DFT (PBEsol) gives Cs2SiF6 in Fm-3m (+2% uniaxial strain along [111]) (remark: without LO-TO splitting) a highest zone-center phonon frequency of 703 cm⁻¹. In the lab, unstrained Cs2SiF6 (Fm-3m) shows a highest zone-centre phonon of 723 cm⁻¹ (powder, infrared absorption in Nujol mull).
DFT (PBE) predicts that Nb2TaSi6 in C222 has a lattice constant a of 4.813 Å, a lattice constant b of 8.332 Å, a lattice constant c of 6.610 Å, a density of 6.706 g/cm³ and a mean distance to the nearest neighbour of 2.587 Å.
DFT (PBEsol) gives ZnMg6S7 in R-3m (+2% [0001] uniaxial strain, lateral dimensions fixed) a hole mass (harmonic mean over directions) of 0.961 m_e, an energy relative to the unstrained cell of 3.109 meV/atom and a uniaxial stress, positive in tension of 2.998 GPa.
DFT-LDA predicts that Tl2SnTe3 in C2/m (+2.4% biaxial strain in the (001) plane) has a theoretical band gap of 0.0 eV.